DFT results

Crystal, Symmetry, Case, Theory, Computed Eg [eV], measured
Bi₂I₄O₁₃, P2₁2₁2₁, on the r2SCAN structure, CAM-B3LYP, 7.42, -
orthorhombic perovskite lanthanum gallate, -, on the r2SCAN structure, B3LYP, 5.70, band gap = 4.4 eV
Rb₄Ge(P₂Se₆)₂, Pca2₁, -, r2SCAN0, 3.37, Rb4Ge(P2Se6)2 (orthorhombic): band gap = 2.0 eV
sulvanite Cu3NbSe4, P-43m, on the r2SCAN structure, HSE06 with spin-orbit coupling, 2.16, "band gap = 2.14 eV (powder, optical absorption)"
CuMnO2, C2/m, -, hybrid DFT (HSE06), 2.13, -
tetragonal CsPb₂Br₅, -, on the r2SCAN+rVV10 structure, "G0W0 from r2SCAN, plus r2SCAN's shift by spin-orbit coupling", 4.21, "optical gap = 3.8 eV (powder, diffuse reflectance onset)"
BaNiF4, Cmc21, -, DFT (r2SCAN), 3.23, -
NaInSe₂, R3̄m, on the r2SCAN structure, G0W0 from PBE, 2.01, -